Measurements on GaAs (F-43m) find a volume of 22.59 Å³/atom (diffraction).
Task: estimate the MS1 result for wurtzite gallium monoarsenide.
Answer: atomic volume 23.2 Å^3/atom

Task: estimate the r²SCAN result for orthorhombic TiSi3C4 (Amm2) (+1% (001) biaxial strain).
Answer: atomic volume 11.2 Å^3/atom